Simulation summary

[PET-OMat-S+D3(BJ) (machine-learned potential)] monoclinic C₆H₂₀Cl₂N₂O₁₀ (C2/c): V/N = 8.5 A^3/atom; vs expt.: volume 8.63 Å³/atom (150 K, diffraction)
[HSE06] monoclinic La₂YIn₃S₆ (C2/m), +1.5% (010) biaxial strain: V/N = 28.5 A^3/atom